Simulation summary

| Formula | Symmetry | System | Method | net magnetization [μ_B/atom] | experiment |
|---|---|---|---|---|---|
| Te₃V₂ | No. 148 | +2% equibiaxial strain in (0001) | optB86b-vdW | 0.8 | - |
| MnS | No. 119 | -0.75% equibiaxial strain in (001) | PBE | 0.0 | - |
| S₄VZr | - | atomically thin sheet | RPBE | 0.2 | - |
| Cs2FeCl4 | I4/mmm | - | PBEsol | 0.6 | - |
| TiRuO4 | P21/c | +2% biaxial strain in the (010) plane | LDA | 0.0 | - |
| FeGa₄La₂Ni | No. 38 | +3.6% equibiaxial strain in (001) | vdW-DF-C09 | 0.3 | - |
| FeMgO₃ | No. 148 | +3% equibiaxial strain in (0001) | r2SCAN+rVV10 | 0.6 | - |
| Ba₃F₂Fe₂O₅ | No. 139 | - | r2SCAN | 0.0 | - |
| CoNi₃ | No. 166 | uniaxial strain ∥ [0001]: -0.5% | WC | 0.9 | unstrained CoNi3 (alloy, Fm-3m): saturation moment per atom = 0.9625 μB (magnetic induction) |
| NbVO4 | Cmmm | +2.25% uniaxial strain along [001], other dimensions held | revTPSS | 0.3 | - |
| scheelite-type AsCeO₄ | - | lattice fixed to that of SmAsO₄ | PBEsol | 0.2 | - |
| HgMnTe₂ | No. 8 | - | PBE | 0.0 | - |